| Formula | Space group | System | lab value | Theory | Remark | Result |
|---|---|---|---|---|---|---|
| W3Ru8Al | R3m | on the lattice of Nb3Ru8Al | - | DFT-PBEsol | - | average nearest-neighbor distance 2.618 Å; W-site bond length averaged over the 16 nearest neighbours 2.981 Å |
| rhombohedral ZnPtF₆ | R3̄, #148 | uniaxial strain ε = -0.5% along [112̄0] | - | DFT (r2SCAN) | doubtful: the differences between the cells may be largely numerical noise or rounding | computed min. direct gap 2.686 eV |
| tetragonal Pb₉TiO₁₁ | P4, #75 | biaxial ε_∥ = -1.5%, (001) plane | - | PET-OMat-S+D3(BJ) (machine-learned potential) | - | atomic volume 18.5 Å³/atom |
| AgSbTe2 | R3m | - | AgSbTe2 (P4/mmm): volume = 27.91 Å³/atom (293 K, diffraction) | DFT-PBE | - | atomic volume 36.9 Å³/atom |